- Ge2BiTaO6 (Amm2): DFT-PBEsol mass per unit volume 6.915 g/cm3, average nearest-neighbor distance ⟨dNN⟩ 1.922 Å, cell parameter a 7.933 Å, unit-cell parameter b 6.668 Å, cell parameter along the c axis 5.730 Å, average of the 3 shortest interatomic distances from the Ge site 1.961 Å
- Zn3SeTe2 (P3m1): PET-OMAD-S (machine-learned potential) volume per atom 26.1 Å^3/atom
- Pb3Sn2Se2Te3 (I4mm), +3% strain along the [110] axis, no transverse cell relaxation: DFT-PBE electron band mass 0.50 mₑ
- vacancy-ordered double perovskite K2HfCl6: DFT-PBEsol volume per atom 26.8 Å^3/atom
- Pb2HfTiO6 (P4/mmm): MACE-MPA-0 (machine-learned potential) lowest optical-branch frequency at the BZ center (negative for an imaginary mode) -241.0 cm⁻¹
- Al2AsSb (P4/mmm): TPSS average DOS within approximately ±0.2 eV of the Fermi level 0.520 states/eV per atom
- Sc3AlN4 (P-43m), +1.5% axial strain in the [110] direction: B3LYP theoretical Eg^dir 4.074 eV
- Y3AlO6 (Cm): DFT-PBE electron band mass 0.50 mₑ
- NbReS4, sheet, +0.8% biaxial strain in its plane: DFT-PBEsol harmonic mean of the directional hole effective masses 1.685 mₑ
- MgZnO2 (Cm), +1% biaxial strain in the (010) plane: DFT-PBEsol volume per atom 12.0 Å^3/atom
- ScYTa2O8 (C2): DFT-PBE (remark: without LO-TO splitting) maximum zone-center phonon frequency (no LO-TO splitting) 789 cm⁻¹
- Sb2I2F11 (C2): r2SCAN+D3(BJ) average DOS within approximately ±0.4 eV of the Fermi level 0.146 states/eV per atom
- MoSe2 (Pa-3), pressure: 3 GPa: DFT-PBEsol volume per atom 19.3 Å^3/atom
- MoSSe (P-6m2), +2.25% shear deformation between [11-20] and [1-100]: GW (G0W0@PBE) theoretical band gap 1.10 eV [experiment: MoSSe (P3m1): band gap 1.96 eV (film, 1 layer, 13 K, scanning tunnelling spectroscopy)]
- Ag3Cu3Sn2 (Pmm2), -1.5% biaxial strain in the (100) plane: DFT-r2SCAN theoretical band gap 0.00 eV
- GaYN2 (P-4m2): DFT-PBE electron band mass 0.22 mₑ
- hexagonal diamond Si (P6_3/mmc), +2.4% axial strain in the [0001] direction: modified Tersoff (force field) lowest optical-branch frequency at the BZ center (negative for an imaginary mode) 206.7 cm⁻¹
- L21 NbRu2Al: LDA (VWN) theoretical band gap 0.00 eV
- HfZrO4 (Pc): DFT-PBEsol harmonic mean of the directional hole effective masses 1.811 mₑ
- PbZnSeTe (R3m): SevenNet-0 (machine-learned potential) enthalpy of formation -0.48 eV per atom
- InAl3Se6 (Cm): DFT-PBEsol electron band mass 0.14 mₑ
- GeBiSbTe4, 2D slab, ε_biax = +2% in plane: PET-MAD-S 1.6 (machine-learned potential) strain energy 4.989 meV per atom, mean in-plane 2D stress (positive = tensile) 1.702 N/m
- TiO2 (Fd-3m): DFT-PBE volume per atom 24.7 Å^3/atom [experiment: TiO2 (P42/mnm): volume 10.41 Å³/atom (diffraction)]
- NbSnC2 (R3m): DFT-PBEsol average DOS within approximately ±0.2 eV of the Fermi level 0.377 states/eV per atom, average vF 4.360 10⁵ m/s, direction-averaged ωp 3.821 eV, ab-plane unscreened plasma frequency 3.392 eV, ωp ∥ c 4.561 eV, product of resistivity and electron mean free path, averaged over directions 17.99 10⁻¹⁶ Ω m²
- PbRuP2 (R3m), pressure: 8 GPa: DFT-PBE average DOS within approximately ±0.2 eV of the Fermi level 0.568 states/eV per atom, average vF 4.623 10⁵ m/s
- GeSnS2Se2, sheet, -1.2% uniaxial strain along a shortest lattice vector: DFT-r2SCAN harmonic mean of the directional hole effective masses 0.422 mₑ, strain energy 1.345 meV per atom, uniaxial stress (tension positive) -0.917 N/m
- CdZnS2 (P-4m2), (001) biaxial strain, ε = -4.5%: DFT-PBE volume per atom 22.1 Å^3/atom
- LiBSe2 (P3m1): DFT-PBE (remark: doubtful: the gap is so narrow that the bands may be crossed or inverted) theoretical band gap 0.09 eV
- MgCuPCl (Pmm2), +1.5% uniaxial strain along [100]: DFT-PBE average DOS within approximately ±0.2 eV of the Fermi level 0.271 states/eV per atom, average vF 4.595 10⁵ m/s, strain energy 0.725 meV per atom, uniaxial stress (tension positive) 0.755 GPa
- GeSnSTe (P4/mmm): PET-OMat-S (machine-learned potential) second-order elastic constant C44 12.98 GPa, ν (Hill average) 0.305, polycrystalline longitudinal elastic wave velocity vl 4.031 km/s, polycrystalline transverse sound velocity 2.136 km/s, Debye temperature (elastic) 237.1 K
- Pb2TiNbO6 (P4/mmm): DFT-PBE volume per atom 13.1 Å^3/atom
- chalcopyrite CuAlTe2, -2.4% axial strain in the [110] direction: SevenNet-l3i5 (machine-learned potential) (remark: without LO-TO splitting) maximum zone-center phonon frequency (no LO-TO splitting) 316 cm⁻¹